{"compound": "V3NiSi4", "space_group": "R3, rhombohedral", "method": "GGA-PBEsol", "density of states within about 0.2 eV of the Fermi level [states/eV per atom]": 0.699}
{"compound": "NbV", "space_group": "Pm-3m, cubic", "method": "GGA-PBE", "volume [Å³/atom]": 15.9}
{"compound": "Na2Ti2Sb2O", "space_group": "I4/mmm, tetragonal", "system": "+1.2% biaxial strain in the (110) plane", "method": "MACE-MPA-0 (machine-learned potential)", "energy relative to the unstrained cell [meV/atom]": 2.156, "mean in-plane stress, positive in tension [GPa]": 1.357}
{"compound": "Na2LiSc3S6", "space_group": "P2/m, monoclinic", "system": "at 5 GPa", "method": "TASK", "computed band gap [eV]": 0.63}
{"compound": "Ge9Si", "space_group": "R3m", "system": "-0.5% biaxial strain in the (0001) plane", "method": "GGA-PBEsol", "remark": "doubtful: the gap is so narrow that the bands may be inverted", "mean electron effective mass [m_e]": 0.02}
{"compound": "BeHgZn2Te4", "space_group": "Pm", "method": "GGA-PBEsol", "shortest distance from Hg to its first shell of neighbours [Å]": 2.762, "longest distance from Hg to its first shell of neighbours [Å]": 2.769}
{"compound": "α-germanium(II) telluride", "system": "+0.75% biaxial strain in the (0001) plane", "expt.": "GeTe (R3m): hole mass = 0.3 m_e (2e+20 carriers per cm³, density-of-states)", "method": "GGA-PBEsol", "hole mass (harmonic mean over directions) [m_e]": 0.145, "energy relative to the unstrained cell [meV/atom]": 0.870, "mean in-plane stress, positive in tension [GPa]": 0.727}
{"compound": "Co2AgPd", "space_group": "P2/m, monoclinic", "system": "+0.5% uniaxial strain along [001]", "method": "GGA-PBEsol", "volume [Å³/atom]": 13.2}
{"compound": "Sn3V2O8", "system": "two-dimensional crystal, +1.2% biaxial strain in its plane", "method": "GGA-PBEsol", "hole mass (harmonic mean over directions) [m_e]": 1.361}
{"compound": "cubic spinel zinc indate", "method": "HSE06@PBE", "computed band gap [eV]": 2.86}
{"compound": "tin(IV) oxide (SnO2)", "space_group": "P6222, hexagonal", "expt.": "SnO2 (P42/mnm): band gap = 3.6 eV (n-type)", "method": "r²SCAN", "computed band gap [eV]": 2.62}
{"compound": "Rh3Co3Al2", "space_group": "P-6m2, hexagonal", "method": "r²SCAN", "computed band gap [eV]": 0.00}
{"compound": "thallium tetrafluoroaluminate (TlAlF4)", "space_group": "P4/mmm, tetragonal", "system": "+3% uniaxial strain along [001]", "expt.": "unstrained TlAlF4 (P4/mmm): volume = 14.23 Å³/atom (diffraction)", "method": "GGA-PBEsol", "volume [Å³/atom]": 14.3}
{"compound": "TiWMoC2", "space_group": "R3m, rhombohedral", "method": "GGA-PBEsol", "density of states within about 0.2 eV of the Fermi level [states/eV per atom]": 0.665}
{"compound": "C11b niobium disilicide", "space_group": "I4/mmm, tetragonal", "system": "+1% biaxial strain in the (001) plane", "expt.": "unstrained NbSi2 (P6222): density = 5.7 g/cm³ (X-ray)", "method": "DFT-LDA", "lattice constant a [Å]": 3.276, "lattice constant c [Å]": 8.124, "density [g/cm³]": 5.677, "mean distance to the nearest neighbour [Å]": 2.682, "shortest distance from Nb to its first shell of neighbours [Å]": 2.685, "longest distance from Nb to its first shell of neighbours [Å]": 2.705}
{"compound": "CuSn4", "space_group": "Ccce, orthorhombic", "system": "+1% biaxial strain in the (001) plane", "method": "GGA-PBE", "longest distance from Sn to its first shell of neighbours [Å]": 3.386, "strain normal to the (001) plane [%]": -0.722}